DFT results

## monoclinic CoO6Pb2W (C2/m, monoclinic)
r²SCAN results
remark: not the ground state
cell length a: 9.728 angstrom
length of lattice vector b: 5.632 angstrom
c-axis lattice parameter: 5.693 angstrom
observed: b = 5.678 Å (250 K, neutron powder diffraction, on the paper's own axes)

## Mg2LaZn4 (I4/mmm), neutral La vacancy, 28-atom cell
HISS results
near-Fermi-level density of states (DOS, window half-width ≈ 0.4 eV): 0.249 states/eV per atom

## monoclinic AlCLu (P21/m, monoclinic)
PET-MAD-S 1.6 (machine-learned potential) results
G_VRH: 95.17 GPa
E_VRH: 217.7 GPa
ν_VRH: 0.144
vL (polycrystal): 5.415 km s⁻¹
S-wave velocity of the polycrystalline material: 3.493 km s⁻¹
θD from elastic constants: 461.0 K

## monoclinic CrN6Ti5 (C2/m, monoclinic), W substitutional on Ti (site 3 of 3), 1 of 15 replaced
MS-B86bl results
remark: not the ground state; doubtful: it includes the strain energy of another functional's geometry
ΔE_sub: 3.67 eV

## chalcopyrite CuInSe2, Ni substitutional on Cu, 1 of 8 replaced
r²SCAN results
computed HOMO-LUMO gap: 0.000 eV

## monoclinic ordered Cd0.25Zn0.75S0.5Se0.5 (Cm, monoclinic), (010) face, slab thickness = 4.0 Å
PBEsol results
ionization potential (IP): 5.90 eV

## Mg3TaPd4 (P4/mmm), (110) surface, 4.1 Å film
HSE12s results
remark: doubtful
near-Fermi-level density of states (DOS, window half-width ≈ 0.2 eV): 0.561 states/eV per atom

## Zr4C2NO (R-3m), neutral N vacancy, 32-atom cell, from the pure elements
r²SCAN+D3(BJ) results
E_form: 3.48 eV

## Mn5Ge (Cmmm)
MACE-MPA-0 (machine-learned potential) results
remark: doubtful: it relaxed to a cell whose proportions differ from the given one's by over 8%
bulk modulus B0: 158 GPa

## rhombohedral Ca2Rh3Zn (R-3m, rhombohedral), neutral vacancy on the Ca sublattice, 24-atom supercell
BEEF-vdW results
near-Fermi-level density of states (DOS, window half-width ≈ 0.4 eV): 0.986 states/eV per atom

## rhombohedral CMgN2 (R-3m, rhombohedral), Mo substitutional on Mg, 1 of 13 replaced
r²SCAN results
remark: doubtful
maximum atom-resolved spin moment: 1.445 μB

## Bi2Si3O9 (P63/m)
r²SCAN results
formation enthalpy: -2.45 eV per atom

## Föppl-structure LiO, As substitutional on O, As doping level: 2.78%
HSEsol results
net spin magnetisation per cell: 1 μB
maximum atom-resolved spin moment: 0.345 μB

## monoclinic Al4Co3Ni2Ru3 (P2/m, monoclinic), (100) face, slab thickness = 18.2 Å
HSE06 results
magnetization M: 0.50 Bohr magnetons per atom

## rhombohedral As3Bi (R-3m, rhombohedral), (0001) face, slab thickness = 11.0 Å
HSE06 results
E_vac − EF: 4.49 eV

## Ga3AlN2Sb2 (P1), neutral N vacancy (site 2 of 4), 32-atom cell, from the pure elements
MACE-MPA-0 (machine-learned potential) results
E_form: 1.15 eV

## Y8SnSb3Te4 (R-3m), neutral Y vacancy (next to 3 Sb and 3 Te), 32-atom cell
r²SCAN+SOC results
near-Fermi-level density of states (DOS, window half-width ≈ 0.4 eV): 0.242 states/eV per atom

## tetragonal MgNi2P2 (I4/mmm, tetragonal), Al substitutional on Ni, 1 of 10 replaced
HSE06 results
near-Fermi-level density of states (DOS, window half-width ≈ 0.4 eV): 0.219 states/eV per atom

## L12 Ni3Pt
WC results
magnetization M: 0.62 Bohr magnetons per atom
observed: saturation moment per atom = 0.38 μB (Cu3Au type (L1_2), ordered, annealed, ordered; extrapolated to 0 K)

## tetragonal GaPPt5 (P4/mmm, tetragonal), Cd substitutional on Ga, 1 of 4 replaced
r²SCAN+SOC results
remark: doubtful: it includes the strain energy of another functional's geometry
ΔE_sub: 0.45 eV

## B20 AlPt, Cu substitutional on Pt, 1 of 16 replaced
r²SCAN results
cell length a: 4.872 angstrom
avg. dopant–NN distance (7 neighbors): 2.628 angstrom
relative change in volume per atom: -0.366 %

## trigonal Bi2Pb2Se5 (P-3m1, trigonal)
LAK results
computed largest Eg near the Fermi energy: 1.040 eV
computed HOMO-LUMO gap: 1.040 eV

## tetragonal HgS (P42/mnm, tetragonal), In substitutional on Hg, 1 of 16 replaced
vdW-DF-C09 results
remark: doubtful
ΔE_sub: -0.41 eV

## MoFe2Al (Fm-3m), (110) surface, 8.2 Å film
PBEsol results
remark: not the ground state
E_vac − EF: 4.83 eV

## tetragonal Bi2CuO4 (I4/mmm, tetragonal), In substitutional on Cu, 1 of 5 replaced
BEEF-vdW results
near-Fermi-level density of states (DOS, window half-width ≈ 0.4 eV): 0.079 states/eV per atom

## orthorhombic GaGe2Ir (Cmcm, orthorhombic), (010) face, slab thickness = 12.8 Å
r²SCAN results
near-Fermi-level density of states (DOS, window half-width ≈ 0.2 eV): 0.344 states/eV per atom

## Sr2VN3 (C2/c), (001) surface, 12.2 Å film
HSE06 results
computed Eg: 2.76 eV

## triclinic In2S2Se2Zn (P1, triclinic), P substitutional on S (site 2 of 2), 1 of 10 replaced
r²SCAN results
ΔE_sub: 2.08 eV

## trigonal HfSe6SnTa (P3m1, trigonal), Nb substitutional on Ta, 1 of 4 replaced
BEEF-vdW results
remark: doubtful: it includes the strain energy of another functional's geometry
ΔE_sub: -0.19 eV

## trigonal MnTe2 (P-3m1, trigonal), sheet, 3 ML
LDA (VWN) results
near-Fermi-level density of states (DOS, window half-width ≈ 0.2 eV): 0.689 states/eV per atom
spin polarisation near the Fermi level: -3.12 %
maximum atom-resolved spin moment: 3.197 μB

## rhombohedral Al5As3Ga2P4 (R3m, rhombohedral), neutral vacancy on the Al sublattice (site 1 of 5), pure-element reservoirs, 42-atom supercell
GAM results
remark: doubtful: it includes the strain energy of another functional's geometry
E_form: 3.86 eV

## rhombohedral C2Cr3Hf4N5 (R3m, rhombohedral)
HSE06 results
maximum atom-resolved spin moment: 2.562 μB